Calculated properties

Compound & Space group & System & Method & Result & measured \\
\hline
ZnCoMn$_2$C & P4/mmm & - & PBE & density 7.38 g/cm³; energy above competing phases 35 meV/atom; cohesive energy 4.39 eV/atom; states at Fermi level 0.77 per eV per atom & - \\
TlGeCl3 & R3m & - & r2SCAN & energy of formation -0.99 eV per atom & - \\
Os$_9$Ru & R3m & - & r2SCAN & net moment 0.00 μB per atom & - \\
AuLiI$_2$ & C2/m & - & r2SCAN+rVV10 & net moment 0.00 μB per atom & - \\
OsMg$_3$H$_6$ & Cm & - & r2SCAN & net moment 0.00 μB per atom & - \\
PdK$_2$S$_2$ & Immm & - & r2SCAN & density 3.42 g/cm³; energy above competing phases -71 meV/atom; cohesive energy 3.42 eV/atom & - \\
Al$_4$LuLa & F$\bar{4}$3m & - & r2SCAN & volume 20.8 Å³ per atom & - \\
Li5Ti4Ni5Al6 & R3m & - & PBE & energy of formation -0.45 eV per atom & - \\
AuFeSeI & I2$_1$2$_1$2$_1$ & - & PBE & volume 28.7 Å³ per atom & - \\
EuNi5 & P6/mmm & - & PBE & volume 14.1 Å³ per atom & volume 13.73 Å³/atom (diffraction) \\
Cs2TiI6 & Fm-3m & - & HSE06 & calculated band gap 1.78 eV & optical gap 1.02 eV (powder, indirect optical onset) \\
KRbP$_2$O$_6$ & C2 & - & r2SCAN & volume 16.6 Å³ per atom & - \\
Co2MnGe & Fm-3m & - & r2SCAN & net moment 1.25 μB per atom & saturation moment per atom 1.28 μB \\
V$_{16}$Ta$_5$Hf$_3$ & P$\bar{4}$3m & - & r2SCAN & shear modulus 18 GPa; Young's modulus 53 GPa & - \\
NiPrSrO$_4$ & Cmmm & - & r2SCAN & volume 12.8 Å³ per atom & - \\
CrMgO$_4$ & Cmcm & - & r2SCAN & volume 12.1 Å³ per atom & volume 11.78 Å³/atom (diffraction) \\
FeCuK$_2$Cl$_6$ & P4/mnc & - & r2SCAN+rVV10 & net moment 0.00 μB per atom & - \\
Gd8Fe8Br3 & P3m1 & - & r2SCAN+rVV10 & density 7.45 g/cm³; energy above competing phases 87 meV/atom; cohesive energy 4.49 eV/atom; states at Fermi level 0.33 per eV per atom & - \\
NaLiN$_6$ & C2/m & - & r2SCAN & volume 12.4 Å³ per atom & - \\
KMnO2 & Pmn21 & - & PBEsol & energy of formation -1.66 eV per atom & - \\
Tl$_2$KBSe$_3$ & P2$_1$/m & - & r2SCAN & volume 28.8 Å³ per atom & - \\
Mn$_2$F$_5$ & P$\bar{1}$ & - & r2SCAN+U & shear modulus 30 GPa; Young's modulus 78 GPa & - \\
RuCr & Cmcm & - & r2SCAN & bulk modulus 193 GPa & - \\
GeO$_2$ & Pnma & - & r2SCAN+rVV10 & shear modulus 85 GPa; Young's modulus 217 GPa & GeO2 (amorphous, glass): Young's modulus 43.3 GPa; GeO2 (rutile structure, P42/mnm): shear modulus 150.8 GPa (298 K, isotropic average) \\
CeLi$_8$C & P4/nmm & - & a learned potential, which relaxed it where DFT didn't & volume, as a learned potential alone relaxes it 19.93 Å³ per atom; formation energy, as a learned potential alone relaxes it -0.030 eV per atom; energy above rivals, as a learned potential alone relaxes it 36 meV per atom & - \\
KHgSb & P63/mmc & - & HSE06 & density 5.66 g/cm³; energy above competing phases -98 meV/atom & - \\
V$_2$MgO$_5$ & Cmcm & bands: r2scan & constrained RPA (on r2SCAN's bands without spin) & repulsion U in the frontier d bands by constrained RPA 3.5 eV; ratio U/W of the frontier d bands by constrained RPA 3.30; ratio of the cost of moving an electron between two ions to its orbitals' spread by hopping 3.57 & - \\
Ga$_2$Pt$_4$Ca & I4/mcm & non-spin-polarized & r2SCAN & volume 17.8 Å³ per atom & - \\
γ-PdCl$_2$ & P2$_1$/c & - & optB86b-vdW & net moment 0.00 μB per atom & - \\
Ca2CoNi3 & R-3m & - & PBE & largest atomic moment 1.39 μB; magnetisation 0.25 T; size of the spin polarisation at Fermi level 40 %; lead of parallel spins over the best other order 22 meV per magnetic atom & - \\
NiHfSi & Pnma & - & PBEsol & energy of formation -0.95 eV per atom & - \\
LaBiAs & P4/nmm & - & r2SCAN & energy of formation -1.13 eV per atom & - \\